DFT results

* post-perovskite sodium magnesium fluoride: SevenNet-l3i5 (machine-learned potential) atomic volume 11.4 A^3/atom [measured: NaMgF3 (Pnma): volume = 11.18 Å³/atom (150 K, diffraction)]
* K4CdAs2 in #166, using the K4ZnAs2 cell parameters: GGA-PBEsol average electron effective mass 0.24 m_e